Computed values

| formula | space group | system | measured | theory | remark | result |
|---|---|---|---|---|---|---|
| Sr2MgIrO6 | Fm-3m | -1.2% biaxial strain in the (001) plane | - | PBE | not the ground state | D_calc 6.545 g cm⁻³; avg. NN distance rNN 2.106 angstrom; shortest Ir–X distance (X in the first shell) 1.922 angstrom; maximum first-shell bond length around iridium 1.944 angstrom; lattice strain perpendicular to the (001) planes 0.860 % |
| B20 NiSi | P213 | - | NiSi (B31 (MnP type), Pnma): density 5.86 g/cm³ | PBE | - | D_calc 6.247 g cm⁻³; avg. NN distance rNN 2.366 angstrom; cell length a 4.519 angstrom; average distance from the Ni site to its 13 nearest neighbors 2.588 angstrom |
| BC8 tin | - | - | Sn (white, I41/amd): density 7.265 g/cm³ | PBEsol | - | D_calc 6.269 g cm⁻³; avg. NN distance rNN 2.853 angstrom; cell length a 7.953 angstrom; minimum Sn–neighbor distance d_min 2.853 angstrom |
| HfTiSe4 | P-4m2 | - | - | r2SCAN | - | D_calc 6.627 g cm⁻³; avg. NN distance rNN 2.604 angstrom; cell length a 4.526 angstrom; lattice constant c 6.634 angstrom; average first-shell bond length around the Se site 3.017 angstrom |
| CdGeO2 | No. 62 | - | - | rev-vdW-DF2 | - | D_calc 5.952 g cm⁻³; avg. NN distance rNN 1.960 angstrom; cell length a 6.765 angstrom; cell length b 4.637 angstrom; lattice constant c 7.720 angstrom; average distance from the Cd site to its 4 nearest neighbors 2.330 angstrom |
| AlN6Sc5 | No. 155 | - | - | r2SCAN | - | D_calc 3.606 g cm⁻³; avg. NN distance rNN 2.063 angstrom; cell length a 6.312 angstrom; lattice constant c 13.45 angstrom; average distance from the Sc site to its 4 nearest neighbors 2.160 angstrom |
| S7SeTa3W | No. 156 | - | - | PBE+D3(BJ) | - | D_calc 7.709 g cm⁻³; avg. NN distance rNN 2.462 angstrom; cell length a 3.280 angstrom; lattice constant c 23.81 angstrom; average distance from the W site to its 6 nearest neighbors 2.434 angstrom |
| AgAlCuNi | No. 99 | - | - | PBEsol | - | D_calc 8.214 g cm⁻³; avg. NN distance rNN 2.504 angstrom; cell length a 2.904 angstrom; lattice constant c 6.162 angstrom; average distance from the Ag site to its 14 nearest neighbors 2.796 angstrom |
| Ni6BSi2 | P-62m | - | a = 6.105, c = 2.895 Å (Fe2P type) | PBE | - | D_calc 7.482 g cm⁻³; avg. NN distance rNN 2.236 angstrom; cell length a 6.131 angstrom; lattice constant c 2.857 angstrom; average first-shell bond length around the Ni site 2.421 angstrom |
| lanthanum oxide | No. 191 | P321 starting geometry | La2O3 (P-3m1): density 6.5 g/cm³ | PBEsol | - | D_calc 4.843 g cm⁻³; avg. NN distance rNN 2.439 angstrom; cell length a 6.299 angstrom; lattice constant c 3.251 angstrom; minimum La–neighbor distance d_min 2.439 angstrom |
| KYCr2O6 | P-6m2 | - | - | PBE | - | D_calc 4.621 g cm⁻³; avg. NN distance rNN 2.061 angstrom; cell length a 5.364 angstrom; lattice constant c 4.730 angstrom; average distance from the Cr site to its 6 nearest neighbors 1.907 angstrom |
| Cu5Nb2Ti3 | No. 156 | - | - | r2SCAN | - | D_calc 7.266 g cm⁻³; avg. NN distance rNN 2.642 angstrom; cell length a 2.758 angstrom; lattice constant c 22.45 angstrom; average distance from the Nb site to its 12 nearest neighbors 2.914 angstrom |
| ordered GaSe0.5S0.5 | No. 31 | - | - | PBE | - | D_calc 4.024 g cm⁻³; avg. NN distance rNN 2.397 angstrom; cell length a 3.811 angstrom; cell length b 5.821 angstrom; lattice constant c 9.317 angstrom; average distance from the Ga site to its 4 nearest neighbors 2.448 angstrom |
| rocksalt indium nitride | - | - | InN (P63mc): density 6.88 g/cm³ | PBEsol | - | D_calc 8.563 g cm⁻³; avg. NN distance rNN 2.320 angstrom; cell length a 4.640 angstrom; average distance from the In site to its 6 nearest neighbors 2.320 angstrom |
| WReS3Te | P3m1 | - | - | PBE+D3(BJ) | - | D_calc 8.585 g cm⁻³; avg. NN distance rNN 2.454 angstrom; cell length a 3.294 angstrom; lattice constant c 12.23 angstrom; average distance from the W site to its 6 nearest neighbors 2.567 angstrom |
| Ta2S5 | P2/m | at 3 GPa | - | r2SCAN | - | D_calc 5.242 g cm⁻³; avg. NN distance rNN 2.361 angstrom; minimum Ta–neighbor distance d_min 2.323 angstrom |
| PtNi | R-3m | - | - | PBEsol | - | D_calc 16.20 g cm⁻³; avg. NN distance rNN 2.602 angstrom; cell length a 2.679 angstrom; lattice constant c 12.55 angstrom; average distance from the Ni site to its 12 nearest neighbors 2.640 angstrom |
| GePdW | No. 189 | - | - | PBE | - | D_calc 13.03 g cm⁻³; avg. NN distance rNN 2.498 angstrom; cell length a 6.326 angstrom; lattice constant c 4.004 angstrom; average distance from the W site to its 11 nearest neighbors 2.878 angstrom |
| B2NSb | No. 35 | - | - | PBE+D3(BJ) | - | D_calc 4.394 g cm⁻³; avg. NN distance rNN 1.632 angstrom; cell length a 2.911 angstrom; cell length b 7.167 angstrom; lattice constant c 5.703 angstrom; average distance from the Sb site to its 3 nearest neighbors 2.117 angstrom |
| MgPb4Se2Te3 | No. 119 | - | - | PBEsol | - | D_calc 6.032 g cm⁻³; avg. NN distance rNN 2.928 angstrom; cell length a 5.129 angstrom; lattice constant c 29.18 angstrom; average distance from the Pb site to its 4 nearest neighbors 3.078 angstrom |
| BaMn2P2 | No. 139 | - | a = 4.037, c = 13.061 Å (diffraction) | PBEsol | not the ground state | D_calc 5.566 g cm⁻³; avg. NN distance rNN 2.492 angstrom; cell length a 3.837 angstrom; lattice constant c 12.53 angstrom; average distance from the P site to its 4 nearest neighbors 2.289 angstrom |
| Lu2GaInO6 | P-6m2 | - | - | LDA | - | D_calc 8.376 g cm⁻³; avg. NN distance rNN 2.033 angstrom; cell length a 3.499 angstrom; lattice constant c 11.79 angstrom; average distance from the In site to its 5 nearest neighbors 2.061 angstrom |
| Si2Sn | No. 191 | - | - | PBEsol | - | D_calc 5.013 g cm⁻³; avg. NN distance rNN 2.651 angstrom; cell length a 4.223 angstrom; lattice constant c 3.751 angstrom; minimum Sn–neighbor distance d_min 3.076 angstrom |
| Ag3Hg3Sn2 | No. 25 | - | - | PBE | - | D_calc 10.38 g cm⁻³; avg. NN distance rNN 2.980 angstrom; cell length a 4.642 angstrom; cell length b 6.404 angstrom; lattice constant c 6.255 angstrom; average distance from the Hg site to its 10 nearest neighbors 3.169 angstrom |
| alpha-CsSnI3 | Pm-3m | - | a = 6.219 Å (α, cubic perovskite, high-temperature phase, stable above 426 K) | r2SCAN | - | D_calc 4.315 g cm⁻³; avg. NN distance rNN 3.380 angstrom; cell length a 6.243 angstrom; average distance from the I site to its 2 nearest neighbors 3.122 angstrom |
| NbSi4Ti3 | No. 47 | - | - | LDA | - | D_calc 5.115 g cm⁻³; avg. NN distance rNN 2.571 angstrom; cell length a 3.524 angstrom; cell length b 4.262 angstrom; lattice constant c 7.540 angstrom; average distance from the Nb site to its 12 nearest neighbors 2.743 angstrom |
| BeNi | Pm-3m | - | density 6.252 g/cm³ (X-ray density), a = 2.608 Å (CsCl type (B2)) | PBEsol | - | D_calc 6.519 g cm⁻³; avg. NN distance rNN 2.238 angstrom; cell length a 2.584 angstrom; average distance from the Ni site to its 8 nearest neighbors 2.238 angstrom |
| Au3Y | No. 221 | - | - | PBEsol | - | D_calc 14.45 g cm⁻³; avg. NN distance rNN 3.023 angstrom; cell length a 4.275 angstrom; average distance from the Au site to its 12 nearest neighbors 3.023 angstrom |
| LaTiO3 | P3m1 | - | - | PBE | - | D_calc 5.775 g cm⁻³; avg. NN distance rNN 2.170 angstrom; cell length a 3.658 angstrom; lattice constant c 5.825 angstrom; average distance from the Ti site to its 4 nearest neighbors 2.079 angstrom |
| barium aluminum niobate | No. 123 | - | - | PBE | - | D_calc 6.172 g cm⁻³; avg. NN distance rNN 2.148 angstrom; cell length a 4.037 angstrom; lattice constant c 8.097 angstrom; average distance from the Al site to its 6 nearest neighbors 2.036 angstrom |
| B2GaN2Sb | No. 156 | - | - | PBEsol | - | D_calc 5.731 g cm⁻³; avg. NN distance rNN 1.816 angstrom; cell length a 3.181 angstrom; lattice constant c 7.971 angstrom; average distance from the Sb site to its 4 nearest neighbors 2.184 angstrom |
| FeN2Pb2 | No. 139 | - | - | PBEsol | not the ground state | D_calc 9.870 g cm⁻³; avg. NN distance rNN 2.022 angstrom; cell length a 3.795 angstrom; lattice constant c 11.64 angstrom; average distance from the Fe site to its 2 nearest neighbors 1.809 angstrom |